Simulation summary

Q: What does WC give for trigonal Si3GeSn2 (space group P3m1, trigonal)?
A: The calculated band gap E_g is 0.00 eV.

Task: estimate the PBE+U result for the (100) face of rutile (titanium dioxide) (6.9 Å thick layer).
Answer: calculated band gap E_g 2.65 eV
Measurements on bulk TiO2 (rutile, P42/mnm) find a band gap of 3.0 eV (direct).

Q: What does DFT-PBEsol give for the (100) face of tetragonal In4AlP2As3 (space group I-4m2, tetragonal) (8.4 Å thick layer)?
A: The calculated band gap E_g is 1.09 eV.

Task: estimate the DFT (LDA) result for the (001) face of rock-salt titanium nitride (space group Fm-3m, cubic) (16.8 Å thick layer).
Answer: calculated band gap E_g 0.00 eV
Experimentally, bulk TiN (rock-salt (B1), Fm-3m) has a band gap of 0 eV (a metal, no gap).

Task: estimate the DFT-PBE result for L12 FeCu3 (remark: not the ground state).
Answer: calculated band gap E_g 0.00 eV

Q: What does DFT-PBEsol give for the (001) surface of rock-salt NaBr (space group Fm-3m) (11.9 Å film)?
A: The calculated band gap E_g is 4.22 eV.
In the lab, bulk NaBr (NaCl structure, Fm-3m) shows a band gap of 7.5 eV.

Task: estimate the HSE06@PBE result for 2H-MoTe2 (space group P63/mmc).
Answer: calculated band gap E_g 1.09 eV
Measurements on it find a band gap of 0.88 eV (2H, 300 K, infrared measurement at ambient conditions).

Task: estimate the DFT (LDA) result for the (11-20) face of rhombohedral NiPd (space group R-3m, rhombohedral) (7.9 Å thick layer).
Answer: calculated band gap E_g 0.00 eV

Task: estimate the DFT-PBE result for the (110) face of face-centered cubic gold (13.3 Å thick layer).
Answer: calculated band gap E_g 0.00 eV
In the lab, bulk Au (Fm-3m) shows a band gap of 0 eV (a metal, no gap).

Task: estimate the hybrid DFT (HSE06) result for the (0001) face of hexagonal potassium phosphide (K3P) (space group P6_3/mmc, hexagonal) (15.2 Å thick layer).
Answer: calculated band gap E_g 0.73 eV

Q: What does HSEsol give for trigonal ordered Sn0.25Si0.75 (space group P3m1, trigonal)?
A: The calculated band gap E_g is 0.45 eV.

Q: What does hybrid DFT (HSE06) give for a sheet of BN (space group P-6m2) (2 layers)?
A: The calculated band gap E_g is 5.74 eV.
Measurements on BN (P-6m2) find an optical gap of 5.83 eV (film, 1 layer, UV-vis absorption).

Q: What does DFT (LDA) give for CdZn3S2O2 (space group Amm2)?
A: The calculated band gap E_g is 0.78 eV.

Q: What does hybrid DFT (HSE06) give for a sheet of 2H-WSSe (space group P63mc) (1 layer)?
A: The calculated band gap E_g is 2.41 eV.
Experimentally, WSSe (P3m1) has an optical gap of 1.89 eV (film, 1 layer, 4 K, reflectance contrast and photoluminescence).

Q: What does DFT (r2SCAN) give for WMoN2 (space group Pmm2)?
A: The calculated band gap E_g is 0.00 eV.

Task: estimate the DFT-PBE result for beta-AlNi.
Answer: calculated band gap E_g 0.00 eV
Experiment gives it a band gap of 0 eV (CsCl structure, metallic, no gap).